We ran r2SCAN0 on triiron aluminide (Fe3Al) in No. 225 and found that its local spin moment on Fe is 3.32 μB. Measurements on it find an ordered moment of 1.46 μB (D03, for Fe, Fe1 site).

We ran RPBE on H-phase Ti2AlC and found that its net magnetization is 0.0 μ_B/atom.

We ran BEEF-vdW on SrIn2As2 (strontium indium arsenide) in No. 194 and found that its length of lattice vector a is 4.340 Å and its unit-cell parameter c is 18.447 Å. Experiment gives SrIn2As2 (P63/mmc) a = 4.222, c = 18.11 Å (hexagonal EuIn2P2 type, single crystal, 200 K, single-crystal X-ray diffraction).

When wurtzite GaN in P63mc is calculated with vdW-DF-cx (remark: without LO-TO splitting), the maximum zone-center phonon frequency (no LO-TO splitting) is 673 1/cm. Experimentally, it has a highest zone-centre phonon of 692 cm⁻¹ (300 K, inelastic x-ray scattering).